Computed values

α-quartz silicon(IV) oxide [P3$_{2}$21], at 3 GPa by DFT (PBE) -> calculated bandgap energy 6.25 eV [lab value: SiO2 (P3121) at ambient pressure: band gap = 8.6 eV (XPS valence edge plus core-level electron energy loss onset)]
GeSi2N4 [Pm], +2.25% shear strain between [001] and [010] by HSE06@PBE -> calculated bandgap energy 5.19 eV
SrTaSbO$_{6}$ [F$\bar{4}$3m], on the lattice of CaTaSbO6 by HSE03 -> calculated bandgap energy 4.60 eV
Na$_{5}$LiS$_{6}$ [Amm2], -2.25% biaxial strain in the (001) plane, other dimensions held by HSE06@PBE -> calculated bandgap energy 1.63 eV
ScInSi$_{2}$O$_{7}$ [C2] by revPBE -> calculated bandgap energy 3.71 eV
Zn$_{2}$SnGeO$_{6}$ [R3], +2.25% biaxial strain in the (0001) plane by DFT (PBE) -> calculated bandgap energy 1.28 eV
Zn$_{8}$S$_{7}$Se [P3m1] by DFT (PBE) -> calculated bandgap energy 1.49 eV
Nb$_{2}$Se$_{8}$I [I422] by TPSS -> calculated bandgap energy 0.00 eV
GeSnSTe [P4/mmm] by revPBE -> calculated bandgap energy 0.00 eV
GeSi$_{3}$ [P3m1] by DFT (LDA) -> calculated bandgap energy 0.26 eV
Cd3ZnSSe3 [Cm], +3% biaxial strain in the (001) plane by GLLB-SC -> calculated bandgap energy 1.43 eV
PbAl$_{2}$TiO$_{6}$ [R32] by DFT (PBE) -> calculated bandgap energy 0.88 eV